Calculated properties

[DFT (PBEsol)] Sn₂K₂Se₅ (No. 15), +2% (010) biaxial strain: volume = 30.2 Å³/atom
[CHGNet 0.3.0+D3(BJ) (machine-learned potential)] berlinite (AlPO4) (P3121), +1.6% biaxial strain in the (0001) plane: volume = 13.2 Å³/atom [experiment: unstrained AlPO4 (P3121): volume = 12.89 Å³/atom (diffraction)]
[PBE+D3(BJ)] BiSbS₃ (No. 8): volume = 24.6 Å³/atom
[DFT-LDA] SnZnN₂ (No. 160), -2% (0001) biaxial strain: volume = 12.7 Å³/atom
[PBE+D3(BJ)] IrS2 (P-3m1): volume = 16.8 Å³/atom [experiment: IrS2 (Pnma): volume = 16.54 Å³/atom (diffraction)]
[DFT (PBE)] BiCd₂ (No. 191): volume = 27.0 Å³/atom
[SevenNet-0+D3(BJ) (machine-learned potential)] Sc₃YO₆ (No. 146), uniaxially strained by +0.8% along [0001]: volume = 12.8 Å³/atom
[MACE-MPA-0 (machine-learned potential)] PtNi3In4 (R3): volume = 16.7 Å³/atom
[DFT (PBEsol)] NbZrSrBaO₆ (No. 216), +1.6% (110) biaxial strain: volume = 14.0 Å³/atom
[DFT (PBE)] TiZrPb₂O₆ (No. 123): volume = 13.6 Å³/atom
[DFT (PBEsol)] CuAlTi2O6 (R3), +1.2% biaxial strain in the (0001) plane: volume = 9.8 Å³/atom
[PET-MAD-S 1.6 (machine-learned potential)] Ge₄SeS₃ (No. 221): volume = 20.6 Å³/atom